According to revTPSS, CsCo2P2 (I4/mmm, tetragonal) (-0.8% uniaxial strain along [001]) has a calculated band gap of 0.00 eV. According to HSE06, In2PSb (Cm) has a calculated band gap of 0.49 eV. At the HSE06 level, MgAg2SiTe4 (I-42m, tetragonal) shows a calculated band gap of 1.40 eV. According to HSE06, Au2ZnSnS4 (I-42m) has a calculated band gap of 0.38 eV. At the LDA level, MgPtNiZn (I-4m2, tetragonal) shows a calculated band gap of 0.00 eV. According to mBEEF, ZrMo3N2 (Amm2, orthorhombic) has a calculated band gap of 0.00 eV. At the HSE06 level, TaAu (Cmcm, orthorhombic) shows a calculated band gap of 0.00 eV. According to HSE06, B5N4Sb (I-4, tetragonal) has a calculated band gap of 3.55 eV. At the LDA level, Ba2CdO3 (Immm, orthorhombic) shows a calculated band gap of 1.64 eV. At the HSE06 level, ThO2 (Fm-3m, cubic) (-0.75% uniaxial strain along [111]) shows a calculated band gap of 6.16 eV. As measured, unstrained ThO2 (fluorite (cubic), Fm-3m) has a band gap of 5.4 eV (single crystal, spectroscopic ellipsometry). According to vdW-DF3-opt1, A15 Nb3Te has a calculated band gap of 0.00 eV. In experiments on Nb3Te (Pm-3n), the band gap is 0 eV (A15, a metal, no gap). At the GW (G0W0 from r2SCAN) level, LiFeZr2O6 (R3, rhombohedral) shows a calculated band gap of 3.70 eV. At the HSE06 level, HfGeS2 (R-3m, rhombohedral) shows a calculated band gap of 0.00 eV. At the HSE06 level, LaSi2NbO8 (I-4m2, tetragonal) shows a calculated band gap of 3.79 eV. According to LDA, InAl5P6 (C222, orthorhombic) has a calculated band gap of 1.46 eV. At the HSE06 level, ZnSiN2 (P3m1, trigonal) shows a calculated band gap of 2.07 eV. At the HSE12s level, Si5C (Imm2) (at 6 GPa) shows a calculated band gap of 0.00 eV. According to rSCAN, AlAsSiSe (P3m1, trigonal) (+2% uniaxial strain along [11-20]) has a calculated band gap of 1.14 eV. At the HSE06 level, Ag2TiF6 (P-31m, trigonal) shows a calculated band gap of 4.60 eV. At the B3PW91 level, BaSiN2 (I-42d) shows a calculated band gap of 3.66 eV. In experiments on BaSiN2 (Cmce), the optical gap is 4.1 eV (roughly, at an unstated temperature). At the PBEsol level, Pb3HgS2Te2 (P3m1) (on the lattice of Cd3HgS2Te2) (remark: doubtful: the gap is so narrow that the bands may be crossed or inverted) shows a calculated band gap of 0.06 eV. At the DD-PBE0 level, AgNa2BiBr6 (R3, rhombohedral) shows a calculated band gap of 3.90 eV. At the HSE06 level, CaTiF6 (Fm-3m, cubic) (-1% uniaxial strain along [110]) shows a calculated band gap of 7.07 eV. At the HSE06 level, TaMn3S8 (R-3m) shows a calculated band gap of 0.00 eV. According to PBEsol0, low quartz (SiO2) has a calculated band gap of 8.44 eV. As measured, it has a band gap of 9.0 eV (quartz, approximate). At the optPBE-vdW level, ordered In0.6Al0.4As0.2Sb0.8 (R3m, rhombohedral) shows a calculated band gap of 0.00 eV. At the HSE06 level, ScZrSi2As2 (P4mm) shows a calculated band gap of 0.00 eV. At the HSE06+D3(BJ) level, BiAsSe (C2/m, monoclinic) (at 1.5 GPa) shows a calculated band gap of 0.00 eV. According to HSE06, NaAg4Br5 (I4/mmm, tetragonal) (-1.6% biaxial strain in the (001) plane) has a calculated band gap of 2.12 eV. At the HSE06 level, ordered Ba0.5Ca0.5CdAg (P-3m1, trigonal) shows a calculated band gap of 0.00 eV. According to PBEsol+DMFT, AuRhO2 (R-3m) has a calculated band gap of 0.87 eV. According to evGW0@r2SCAN, tetragonal PbTiO3 (P4mm, tetragonal) (-1% biaxial strain in the (110) plane) has a calculated band gap of 3.53 eV.